First-principles data

| compound | symmetry | theory | remark | result | expt. |
|---|---|---|---|---|---|
| Al2TeO6 | P321 | HSE06 | - | calculated smallest direct gap 5.07 eV; calculated electronic band gap Eg with SOC included 5.08 eV; calculated smallest same-k valence-to-conduction gap with SOC 5.08 eV | - |
| Pb4EuSb3O13 | Cm | HSE06 | - | calculated smallest direct gap 2.86 eV | - |
| Sr2Al6O11 | Pnnm | HSE06 | - | calculated smallest direct gap 5.93 eV; calculated electronic band gap Eg with SOC included 5.93 eV | - |
| Na2VBr2Cl2 | Cmmm | r2SCAN+U+rVV10 | - | calculated smallest direct gap 3.28 eV | - |
| VC10O6N3H8 | C2 | HSE06 | - | calculated smallest direct gap 4.13 eV; calculated electronic band gap Eg with SOC included 4.08 eV | - |
| tetragonal adamantane (C10H16) | - | HSE06 | - | calculated smallest direct gap 6.53 eV; calculated electronic band gap Eg with SOC included 6.53 eV | - |
| C30H30Dy2N2O16 | P-1 | r2SCAN+rVV10 | 4f levels left out | calculated smallest direct gap 3.50 eV | - |
| AmMg3P3 | P63/mmc | HSE06 | - | calculated smallest direct gap 1.35 eV | - |
| alpha-cristobalite silicon dioxide | P41212 | HSE06 | - | calculated smallest direct gap 7.51 eV; calculated electronic band gap Eg with SOC included 7.51 eV | SiO2 (P42/mnm): optical gap 8.75 eV (single crystal, 290 K, optical absorption threshold); SiO2 (amorphous, fused silica): band gap 9.0 eV (298 K) |
| tungsten difluoride dioxide | Cmcm | HSE06 | - | calculated smallest direct gap 5.53 eV; calculated electronic band gap Eg with SOC included 4.02 eV; calculated smallest same-k valence-to-conduction gap with SOC 5.27 eV | - |
| TlSn2VCl8 | P-1 | HSE06 | - | calculated smallest direct gap 2.48 eV; calculated electronic band gap Eg with SOC included 2.38 eV | - |
| Nd3RuO7 | Amm2 | HSE06 | 4f levels left out | calculated smallest direct gap 2.53 eV | - |
| NaTlMoBr6 | P-31c | HSE06 | - | calculated smallest direct gap 1.18 eV | - |
| K2OsNCl5 | Pnma | r2SCAN | - | calculated smallest direct gap 2.11 eV; calculated electronic band gap Eg with SOC included 2.07 eV | - |
| Sr3OsO6 | P-1 | HSE06 | - | calculated smallest direct gap 1.08 eV | - |
| strontium indium sulfide | Cmcm | r2SCAN | - | calculated smallest direct gap 1.40 eV | - |
| Cs5(AsO4)F2 | Amm2 | HSE06 | - | calculated smallest direct gap 5.00 eV; calculated electronic band gap Eg with SOC included 5.00 eV | - |
| argyrodite Cu7PS6 | P213 | HSE06 | - | calculated smallest direct gap 1.91 eV; calculated electronic band gap Eg with SOC included 1.87 eV | - |
| AsI | C2/m | HSE06 | - | calculated smallest direct gap 1.36 eV; calculated electronic band gap Eg with SOC included 1.24 eV; calculated smallest same-k valence-to-conduction gap with SOC 1.24 eV | - |
| LaNb(PO4)2(SO4) | Cc | HSE06 | - | calculated smallest direct gap 4.02 eV; calculated electronic band gap Eg with SOC included 4.01 eV | - |
| CaMgCl4 | P2/m | HSE06 | - | calculated smallest direct gap 6.37 eV; calculated electronic band gap Eg with SOC included 6.36 eV | - |
| UFe4P12 | Im-3 | HSE06 | - | calculated smallest direct gap 1.27 eV | band gap 0.05 eV (filled skutterudite, single crystal, transport gap from exp(Eg/2kT) fit, resistivity vs temperature) |
| NiSb3(PO4)6 | R3 | HSE06 | - | calculated smallest direct gap 2.50 eV; calculated electronic band gap Eg with SOC included 2.48 eV | - |
| stronalsite (Na2SrAl4Si4O16) | - | HSE06 | - | calculated smallest direct gap 6.63 eV; calculated electronic band gap Eg with SOC included 6.63 eV | - |
| SrP2 | P21/c | HSE06 | - | calculated smallest direct gap 1.70 eV; calculated electronic band gap Eg with SOC included 1.43 eV | smallest direct gap 1.5 eV (UV-vis spectroscopy), band gap 1.3 eV (UV-vis spectroscopy) |
| Na2NbO2(AsO4) | C2/c | HSE06 | - | calculated smallest direct gap 5.00 eV; calculated electronic band gap Eg with SOC included 5.00 eV | - |
| Cs2SnIBr5 | I4mm | r2SCAN+rVV10 | - | calculated smallest direct gap 1.17 eV; calculated electronic band gap Eg with SOC included 0.98 eV | Cs2SnIBr5 (alloy, Fm-3m): band gap 2.36 eV (film, optical absorption edge), optical gap 2.36 eV (film, UV-vis-NIR absorption edge) |
| Rb2KNpF6 | P21/c | r2SCAN+U | - | calculated smallest direct gap 1.79 eV; calculated electronic band gap Eg with SOC included 1.43 eV | - |
| MgIn2GeN4 | I-42m | HSE06 | - | calculated smallest direct gap 1.95 eV; calculated electronic band gap Eg with SOC included 1.95 eV | - |
| Gd4GeO8 | Pnma | HSE06 | - | calculated smallest direct gap 4.94 eV | - |
| MgRh2SnO6 | R3 | HSE06 | - | calculated smallest direct gap 3.07 eV; calculated electronic band gap Eg with SOC included 3.01 eV; calculated smallest same-k valence-to-conduction gap with SOC 3.05 eV | - |
| Rb2Sn2BiP | P3m1 | HSE06 | - | calculated smallest direct gap 0.06 eV; calculated electronic band gap Eg with SOC included 0.05 eV; calculated smallest same-k valence-to-conduction gap with SOC 0.07 eV | - |